Calculated properties

Q: What does SOGGA11 give for InAl7N5AsP2 (space group Pm)?
A: The V/N is 14.4 Å³/atom.

Task: estimate the r²SCAN-L result for TiS (space group P-6m2).
Answer: V/N 14.9 Å³/atom
In experiments on TiS (R-3m), the volume is 14.86 Å³/atom (diffraction).

Q: What does SCAN+rVV10 give for the potassium silver zirconium fluoride KAgZrF6 (space group P312, #149) (under an applied pressure of 5 GPa)?
A: The V/N is 15.2 Å³/atom.

Task: estimate the HSE result for L10 PtMn (+0.8% uniaxial deformation along [001]).
Answer: V/N 15.3 Å³/atom
Measurements on unstrained PtMn (P4/mmm) find a volume of 13.79 Å³/atom (diffraction).

Q: What does GGA-PBEsol give for Cl1 O3 Rb1 (space group R3m, #160)?
A: The V/N is 17.3 Å³/atom.
As measured, it has a volume of 17.51 Å³/atom (diffraction).

Q: What does GGA-PBEsol give for the copper yttrium sulfide CuYS2 (space group Pnma, #62)?
A: The V/N is 19.5 Å³/atom.
Measurements on it find a volume of 21.06 Å³/atom (diffraction).

Task: estimate the GGA-PBEsol result for Ta3PtN (space group Pm-3m).
Answer: V/N 14.6 Å³/atom

Task: estimate the GGA-PBEsol result for Cr1 O2 Sb2 Se3 (space group I4/mmm, #139).
Answer: V/N 17.5 Å³/atom

Task: estimate the rVV10 result for Ac1 H1 Na1 Sb1 (space group P-6m2, #187).
Answer: V/N 24.1 Å³/atom

Q: What does r²SCAN give for intermetallic CoAuSn4 (space group P4/mmm, #123)?
A: The V/N is 22.2 Å³/atom.

Q: What does GGA-PBEsol give for 3C-Ag (+3% isotropic strain within the (111) plane)?
A: The V/N is 17.2 Å³/atom.
Experiment gives unstrained Ag (Fm-3m) a volume of 16.87 Å³/atom (diffraction).

Q: What does r²SCAN give for the gallium aluminum phosphide GaAlP2 (space group P-4m2, #115) (-1.6% isotropic strain within the (110) plane)?
A: The V/N is 20.0 Å³/atom.